Compound  Space group  Case  experiment  Functional  Remark  Result
Cu2GeSSe2  Cmc2_1, orthorhombic  -  -  r2SCAN meta-GGA  -  photon energy at which the absorption coefficient reaches 10 μm⁻¹ 1.104 eV; reflectivity at 589 nm 34.28 %; index of refraction at 589 nm 3.195; extinction coefficient κ (λ = 589 nm) 1.359; index of refraction at 193 nm 2.215; extinction coefficient κ (λ = 193 nm) 1.581
Au2In2Bi  P-3m1, trigonal  -  -  revTPSS  doubtful: it includes the strain energy of another functional's geometry  formation energy per atom -0.06 eV atom⁻¹
Ti4AlGaO2  P-6m2, hexagonal  1 + 1 superlattice  -  GGA-PBEsol  -  density of states within about 0.4 eV of the Fermi energy 0.573 states/eV per atom
BAl2PSb2  Imm2, orthorhombic  -  -  rSCAN  -  computed E_g 0.00 eV
Gd2B3C2  Cmmm, orthorhombic  -  -  rev-vdW-DF2+U  -  computed E_g 0.00 eV
CoNiSi2  P2_1/m, monoclinic  1 + 1 superlattice  -  PET-OMat-S (machine-learned potential)  -  atomic volume 12.0 Å³ per atom
CdZn5S6  R3, rhombohedral  -  -  r2SCAN meta-GGA  -  harmonic mean of the directional hole effective masses 0.479 m_0
CaCdO2  P4/nmm  2 + 2 superlattice  Cd0.5Ca0.5O (alloy, Fm-3m): optical gap 2.83 eV  HSE06 hybrid DFT  -  computed E_g 2.50 eV
CaMgGeSiN4  P1, triclinic  2 + 2 superlattice  -  GGA-PBEsol  -  atomic volume 11.8 Å³ per atom
MgIrRuCoC  Pmm2, orthorhombic  4 + 4 superlattice  -  GGA-PBEsol  -  atomic volume 12.2 Å³ per atom
Ag2BrI  -  atomically thin sheet, two layers, turned 180°, I over Br  -  r²SCAN+D3(BJ)  -  cell parameter a 4.375 Å; average nearest-neighbor distance ⟨d_NN⟩ 2.775 Å; vertical height h between the lowest and highest atoms 11.95 Å; center-to-center interlayer distance 7.880 Å
GdAsO4  I41/amd  -  -  HISS  -  electron effective mass 0.45 m_0